crystal; space group; system; measured; theory; remark; result
calcium metatantalate; P4/mmm, No. 123; -; -; DFT-HSE06; -; "calculated minimum direct energy gap 4.231 eV; isotropic shear modulus μ (Hill approximation) 103.1 GPa; aggregate Young's modulus Y (VRH) 268.1 GPa; elastic tensor component C11 469.7 GPa; elastic tensor component C12 65.38 GPa; elastic tensor component C13 115.9 GPa"
MgAl2N; P63/mmc; -; -; DFT-r2SCAN; doubtful; heat of formation -0.44 eV per atom
ordered CaPd2As1.5Sb0.5; P-4m2, No. 115; on the lattice of Ba2Pd4As3Sb; -; DFT-HSE06; -; calculated E_g 0.00 eV
iron mononitride; I4/mmm, No. 139; -; -; optB86b-vdW; -; magnetization M 0.00 μB/atom
copper(II) chloride; P2_1/c, No. 14; -; -; LDA (VWN); -; calculated E_g 0.00 eV
ordered Cd0.75Zn0.25S0.25Te0.75; R3m, No. 160; -; -; DFT-PBEsol; -; "isotropic shear modulus μ (Hill approximation) 16.44 GPa; aggregate Young's modulus Y (VRH) 44.12 GPa; elastic tensor component C11 72.20 GPa; elastic tensor component C12 34.18 GPa; elastic tensor component C13 31.72 GPa"
GaNiPdPt; Pmmm, No. 47; -; -; HSE12s; -; "mean density of states in a window of roughly ±0.2 eV centred on E_F 0.203 states/eV per atom; spin polarization near the Fermi level -13.01 %; largest atomic spin magnetic moment 0.967 Bohr magnetons"
FeV2Ti; Immm, No. 71; -; -; MACE-MPA-0 (machine-learned potential); -; "isotropic shear modulus μ (Hill approximation) 60.43 GPa; aggregate Young's modulus Y (VRH) 162.1 GPa; Poisson's ratio (Voigt–Reuss–Hill average) 0.341; longitudinal wave velocity of the polycrystalline aggregate 6.233 km s⁻¹; transverse elastic wave velocity in the polycrystal 3.062 km s⁻¹; θ_D^el 432.7 K"
ordered Ge0.5Sn0.5S0.25Te0.75; Pmmm, No. 47; -; -; AM05; -; cell volume per atom 26.8 Å3/atom
Ti8SiC3; R-3m, No. 166; -; -; vdW-DF-cx; doubtful: it includes the strain energy of another functional's geometry; heat of formation -0.49 eV per atom
Pb5Ge3O8; I4mm, No. 107; -; -; DFT (LDA); -; effective mass of electrons 0.35 m₀
Hf4ZrRh; P4/mmm; -1% uniaxial strain along [001]; -; DFT (LDA); -; "reflectance R at λ = 589 nm 56.43 %; optical constant n at 589 nm 3.225; imaginary part of the refractive index at 589 nm 3.429; optical constant n at 193 nm 1.199; imaginary part of the refractive index at 193 nm 2.303"
Pb7Se6Te; R3m, No. 160; -; -; DFT-HSE06; -; calculated E_g 1.13 eV
C4H5NO4S; P-1; +4.5% biaxial strain in the (001) plane; unstrained C4H5NO4S (P-1): volume 10.29 Å³/atom (150 K, diffraction); rVV10; -; cell volume per atom 10.4 Å3/atom
CrCu4; I4/m; -; -; DFT-r2SCAN; -; calculated E_g 0.00 eV
TaSiC2; P3m1, No. 156; +1.6% biaxial strain in the (0001) plane; -; DFT-r2SCAN; -; cell volume per atom 12.5 Å3/atom
InAuSr2; Amm2, No. 38; -; -; MACE-MPA-0 (machine-learned potential); -; "isotropic shear modulus μ (Hill approximation) 12.99 GPa; aggregate Young's modulus Y (VRH) 33.52 GPa; Poisson's ratio (Voigt–Reuss–Hill average) 0.290; longitudinal wave velocity of the polycrystalline aggregate 2.680 km s⁻¹; transverse elastic wave velocity in the polycrystal 1.458 km s⁻¹; θ_D^el 150.8 K"
WTiSn2Se8; C2/m; +1% biaxial strain in the (001) plane; -; DFT-r2SCAN; -; "strain energy per atom 0.970 meV atom⁻¹; mean in-plane stress σ_∥ (positive = tensile) 0.606 GPa"
ordered GaP0.5As0.25Sb0.25; P3m1, No. 156; -1.5% biaxial strain in the (0001) plane; -; N12; -; "strain energy per atom 5.981 meV atom⁻¹; mean in-plane stress σ_∥ (positive = tensile) -2.641 GPa"
2H-copper aluminum oxide; -; +2.25% shear strain between [1-100] and [0001]; -; DFT-HSE06; -; "avg. NN distance r_NN 1.877 Å; shortest Cu–X distance (X in the first shell) 1.866 Å; longest center-to-vertex distance in the Cu coordination polyhedron 1.866 Å"
In3N2As; I-4m2, No. 119; -; -; DFT (LDA); -; "elastic tensor component C33 111.0 GPa; elastic tensor component C44 38.88 GPa; Poisson's ratio (Voigt–Reuss–Hill average) 0.367; estimated Vickers hardness (empirical correlation) 4.418 GPa; longitudinal wave velocity of the polycrystalline aggregate 4.608 km s⁻¹; transverse elastic wave velocity in the polycrystal 2.113 km s⁻¹"
InFe3Mg2; R-3m, No. 166; -; -; PBEsol+SOC; -; "mean density of states in a window of roughly ±0.2 eV centred on E_F 0.890 states/eV per atom; largest atomic spin magnetic moment 2.262 Bohr magnetons; largest magnitude of the atomic orbital moment μ_L 0.051 Bohr magnetons"
GaCrF6; R-3, No. 148; on the lattice of CrAlF6; -; DFT-r2SCAN; -; largest atomic spin magnetic moment 2.737 Bohr magnetons
Cu3MnTi4; P4/mmm, No. 123; -; -; MACE-MPA-0 (machine-learned potential); -; "isotropic shear modulus μ (Hill approximation) 39.82 GPa; aggregate Young's modulus Y (VRH) 107.9 GPa; elastic tensor component C11 157.3 GPa; elastic tensor component C12 94.66 GPa; elastic tensor component C13 114.2 GPa; elastic tensor component C33 154.2 GPa"
PbInScCl6; P312, No. 149; +1.5% uniaxial strain along [0001]; -; DFT-HSE06; -; calculated E_g 4.37 eV
WO3; Pbcn; +2.4% uniaxial strain along [001]; WO3 (P21/c): band gap 2.6 eV (n-type); PBEsol0; -; calculated E_g 3.56 eV
ordered Hf2.5Zr1.5PtCu; Cm, No. 8; -; -; DFT-r2SCAN; -; mean density of states in a window of roughly ±0.4 eV centred on E_F 0.636 states/eV per atom
ordered Hg0.2Zn0.8S0.4Se0.6; R3m, No. 160; -; -; vdW-DF-cx; -; effective mass of electrons 0.09 m₀
Ag2MnSO6; R3; -; -; DFT-r2SCAN; -; "direction-averaged hole mass m_h (harmonic mean) 3.270 m₀; largest atomic spin magnetic moment 2.817 Bohr magnetons; median photon energy of the optical transitions 5.130 eV"
Cu4Hg2SnGeO8; Amm2; -; -; rMGGAC; -; mean density of states in a window of roughly ±0.4 eV centred on E_F 0.316 states/eV per atom
CdPbS2; P3m1, No. 156; on the lattice of PbCdSe2; -; GLLB-SC; doubtful: a control may not isolate what it is meant to, or may not be quite as described; calculated E_g 2.68 eV
NbAlCN; C2/m, No. 12; -; -; MACE-MPA-0 (machine-learned potential); -; heat of formation -0.48 eV per atom